{"formula": "cubic ZrBaO3", "case": "+1.6% (110) biaxial strain, out-of-plane dimension fixed", "xc": "rigid-ion Morse (force field)", "strain energy Es [meV atom⁻¹]": 9.568, "mean in-plane stress σ∥ (positive = tensile) [GPa]": 6.207}
{"formula": "Al8FeBa5", "sg": "C2/m", "xc": "PBE", "atomic volume [Å³ per atom]": 27.4}
{"formula": "GeSi2N4", "sg": "Cc", "case": "-3% [001] uniaxial strain, lateral dimensions fixed", "xc": "PBEsol", "strain energy Es [meV atom⁻¹]": 14.75, "uniaxial normal stress (compression negative) [GPa]": -15.56}
{"formula": "NdLaTe6", "case": "sheet", "xc": "PBEsol", "largest local magnetic moment (spin contribution) [μB]": 3.163}
{"formula": "SnGeSe4", "sg": "I-4", "case": "+1.5% (001) biaxial strain", "xc": "HSE06@PBE", "calculated smallest valence-to-conduction band gap at the same k-point [eV]": 2.212}
{"formula": "ZrSiO4", "sg": "Cmmm", "case": "keeping the GeSiO4 lattice", "xc": "HSEsol", "calculated electronic band gap [eV]": 3.02, "measured": "unstrained ZrSiO4 (I41/amd): band gap 7.1 eV (estimate from synchrotron-excited luminescence spectra)"}
{"formula": "TiGePTe2", "case": "2D sheet, +2% equibiaxial in-plane strain", "xc": "PBEsol+SOC", "density of states N(E) averaged over approximately EF ± 0.2 eV [states/eV per atom]": 0.440}
{"formula": "Ba3HfZr2O9", "sg": "Cmmm", "case": "+3% biaxial strain in the (001) plane", "xc": "PET-OMAD-S (machine-learned potential)", "strain energy Es [meV atom⁻¹]": 25.97, "mean in-plane stress σ∥ (positive = tensile) [GPa]": 8.953}
{"formula": "Zn3NaB", "sg": "P6/mmm", "case": "at 6 GPa", "xc": "BLYP", "remark": "doubtful", "density of states N(E) averaged over approximately EF ± 0.2 eV [states/eV per atom]": 0.258}
{"formula": "Nb3Te4", "sg": "P63/m", "xc": "r²SCAN+SOC", "atomic volume [Å³ per atom]": 26.5, "measured": "volume 25.69 Å³/atom (diffraction)"}
{"formula": "ZrHfO4", "sg": "I41/a", "xc": "PBEsol", "lattice parameter a [Å]": 5.048, "cell parameter along the c axis [Å]": 10.31, "calculated density [g/cm^3]": 8.439, "mean NN distance [Å]": 2.060}
{"formula": "AlCo2CuO4", "sg": "C2/m", "xc": "PBEsol", "remark": "doubtful: it includes the strain energy of another functional's geometry", "heat of formation [eV per atom]": -1.09}
{"formula": "Cu7InO4", "sg": "C2/m", "case": "-1% (100) biaxial strain", "xc": "PBEsol", "calculated smallest valence-to-conduction band gap at the same k-point [eV]": 0.512}
{"formula": "Zn3Cs2N2S", "sg": "P6/mmm", "xc": "MACE-MPA-0 (machine-learned potential)", "atomic volume [Å³ per atom]": 29.7}
{"formula": "zinc-blende GaSb", "sg": "F-43m", "xc": "r²SCAN", "average electron effective mass [m₀]": 0.02, "measured": "electron mass 0.042 m_e"}
{"formula": "BiTlCs2Br6", "sg": "Fm-3m", "xc": "HSE06@PBE", "calculated electronic band gap [eV]": 2.25}
{"formula": "Ti2TaNbRu4", "sg": "Pmmm", "xc": "PBE", "bulk elastic modulus [GPa]": 228}
{"formula": "Cu5Al3", "sg": "P2/m", "xc": "PBE", "heat of formation [eV per atom]": -0.19}
{"formula": "hexagonal InN", "case": "at 3 GPa", "xc": "PBE+D3", "atomic volume [Å³ per atom]": 15.9, "measured": "InN (P63mc) at ambient pressure: volume 15.39 Å³/atom (diffraction)"}
{"formula": "PdBeF6", "sg": "R-3", "case": "-1.2% (0001) biaxial strain", "xc": "PBE", "atomic volume [Å³ per atom]": 10.5}
{"formula": "orthorhombic tridymite (SiO2)", "sg": "C2221", "case": "+2% (001) biaxial strain, out-of-plane dimension fixed", "xc": "HSE06@PBE", "calculated smallest valence-to-conduction band gap at the same k-point [eV]": 7.210, "measured": "unstrained SiO2 (P42/mnm): optical gap 8.75 eV (single crystal, 290 K, optical absorption threshold)"}
{"formula": "YB3O6", "sg": "Ibam", "case": "-2.4% (100) biaxial strain", "xc": "r²SCAN", "mh* (harmonic average over directions) [m₀]": 2.409, "strain energy Es [meV atom⁻¹]": 15.95, "mean in-plane stress σ∥ (positive = tensile) [GPa]": -11.37}
{"formula": "NaCs2F3", "sg": "P-3m1", "xc": "PET-MAD-S 1.6 (machine-learned potential)", "atomic volume [Å³ per atom]": 21.6}
{"formula": "Li2N2S3O3", "sg": "C2", "case": "+2% [100] uniaxial strain, lateral dimensions fixed", "xc": "PBE+D3", "calculated electronic band gap [eV]": 0.49}
{"formula": "Ag6GeWS8", "sg": "Pm", "xc": "PBE", "remark": "doubtful", "mh* (harmonic average over directions) [m₀]": 0.784}
{"formula": "Sn2GeSi", "sg": "P3m1", "case": "+1.5% (0001) biaxial strain, out-of-plane dimension fixed", "xc": "LDA", "lowest ω_opt(Γ) (< 0 if imaginary) [cm⁻¹]": 46.56}
{"formula": "VMnO3F", "sg": "Cmcm", "xc": "PBE+U", "heat of formation [eV per atom]": -2.38}
{"formula": "Nb4AsP3", "sg": "C2", "case": "-1% biaxial strain in the (001) plane", "xc": "LDA", "strain energy Es [meV atom⁻¹]": 4.991, "mean in-plane stress σ∥ (positive = tensile) [GPa]": -4.907}
{"formula": "Pb5MgS4Se2", "sg": "Amm2", "xc": "rev-vdW-DF2", "calculated density [g/cm^3]": 7.156, "mean NN distance [Å]": 2.721, "lattice parameter a [Å]": 4.310, "b [Å]": 4.119, "cell parameter along the c axis [Å]": 35.20, "first-shell ⟨d⟩ at the Mg site [Å]": 2.404}
{"formula": "Ga4PAs3", "sg": "P3m1", "case": "at 4.5 GPa", "xc": "GFN1-xTB (tight binding)", "atomic volume [Å³ per atom]": 22.1}
{"formula": "B3Sb2As", "sg": "Imm2", "case": "+1.5% (001) biaxial strain", "xc": "TASK", "mh* (harmonic average over directions) [m₀]": 0.182}
{"formula": "CoW7", "sg": "C2/m", "xc": "PBEsol", "remark": "not the ground state", "total magnetic moment per atom [μ_B/atom]": 0.23}